Cd5S3Se2 (R3m), (11-20) surface, 6.4 Å film by DFT (PBE) => ionization potential 5.80 eV
NaBiSSe(11-20) surface (R3m), thickness t = 8.2 Å by HSE06@PBE => calculated lowest direct bandgap 2.472 eV
Zr6CN3 (R3), neutral nitrogen vacancy (site 1 of 3), 30-atom supercell, elemental reference states by DFT-LDA (remark: doubtful: it includes the strain energy of another functional's geometry) => formation enthalpy 4.49 eV
Sn3SeS5 (R3) by PBE+D3(BJ) => E_form -0.52 eV per atom
RuAs (ruthenium monoarsenide) (Pnma), (001)-oriented surface, thickness t = 9.5 Å by DFT (PBEsol) => density of states N(E) averaged over approximately EF ± 0.2 eV 0.671 states/eV per atom
1T-tin(IV) sulfide, phosphorus-on-sulfur substitution, doped at 1 in 18, biaxially strained by +1.6% in the (0001) plane by PET-MAD-S 1.6+D3(BJ) (machine-learned potential) => energy of substitution 2.33 eV
InScN2(010) surface (Pna2_1), thickness t = 7.0 Å by RPBE => electron affinity (EA) 2.31 eV
Co3NiSi8 (Pm-3m), silver-on-nickel substitution, 1 in every 4 substituted by r2SCAN meta-GGA (remark: doubtful) => energy of substitution 3.14 eV
Pd5Al3 (Pbam), neutral palladium vacancy (next to 5 Al and 7 Pd), 32-site supercell by LAK => density of states N(E) averaged over approximately EF ± 0.4 eV 0.309 states/eV per atom
Cu2InAlO4 (C2/m), neutral indium vacancy, -0.5% biaxial strain in the (001) plane of the ordered structure, 32-atom supercell by DFT (PBEsol) => avg. 1NN radial relaxation around the defect (+ outward, − inward) 0.130 angstrom, largest displacement of a host atom 0.243 angstrom
Ta2O5 (tantalum(V) oxide) (Cmmm), (010)-oriented surface, thickness t = 13.0 Å by revPBE => calculated lowest direct bandgap 2.049 eV; vs experiment: bulk Ta2O5 (Amm2): band gap = 4.0 eV (powder, diffuse reflectance)
CaZn2Ge2(100) surface (P4/nmm), thickness t = 8.5 Å by DFT (PBEsol) => density of states N(E) averaged over approximately EF ± 0.2 eV 0.312 states/eV per atom
ZrTiSi2(010) surface (P2_1/m), thickness t = 5.6 Å by DFT (PBEsol) => density of states N(E) averaged over approximately EF ± 0.2 eV 0.542 states/eV per atom
TiNbC (P3m1) by DFT (PBEsol) => density of states N(E) averaged over approximately EF ± 0.2 eV 0.967 states/eV per atom, Fermi-surface average of vF 2.631 10⁵ m/s
Fe2Co, thin film exposing the (010) face, ~8 Å slab cut parallel to the {110} planes of the cubic parent structure by DFT (PBE) => density of states N(E) averaged over approximately EF ± 0.2 eV 0.910 states/eV per atom, spin polarization P close to the Fermi level -52.25 %, highest spin magnetic moment among all atomic sites 2.693 μB
InBP2(11-20) surface (R3m), thickness t = 5.4 Å by PET-MAD-S 1.6 (machine-learned potential) => E_surf 0.32 J m-2
MgSc4CdAl2 (R-3m), indium-on-magnesium substitution, 1 in every 4 substituted by r2SCAN meta-GGA => density of states N(E) averaged over approximately EF ± 0.4 eV 0.632 states/eV per atom
CdAl4 (R-3m) by SevenNet-0 (machine-learned potential) (remark: without LO-TO splitting) => top zone-centre optical mode 262 cm-1
HgInAlO4(11-20) surface (R3m), thickness t = 8.4 Å by DFT (PBE) => E_surf 0.57 J m-2
Fe3Sn, thin film exposing the (0001) face, ~8 Å thick, outermost Sn replaced by Ga by DFT (PBEsol) => work function Φ 4.78 eV
NaLiSr6Ir2O12 (R32) by MACE-MPA-0 (machine-learned potential) => transverse acoustic velocity vT in polycrystalline form 2.754 km s⁻¹, Debye temperature from elastic wave velocities 376.8 K
Mg2LaTaO6 (R-3) by DFT (PBEsol) => C33 267.1 GPa, C44 73.73 GPa, Hill-averaged Poisson ratio 0.285, longitudinal wave speed cL in a polycrystal 6.599 km s⁻¹, transverse acoustic velocity vT in polycrystalline form 3.620 km s⁻¹, Debye temperature from elastic wave velocities 514.1 K
6H-carborundum, nitrogen-on-carbon substitution (site 3 of 3), 1 in every 24 substituted by DFT (PBEsol) (remark: doubtful) => net spin magnetization integrated over the cell 0.302 μB, highest spin magnetic moment among all atomic sites 0.017 μB
Pb2SSe(11-20) surface (R-3m), thickness t = 8.5 Å by WC => calculated electronic band gap 1.15 eV; vs experiment: bulk PbS0.5Se0.5 (alloy, Fm-3m): band gap = 0.33 eV (300 K)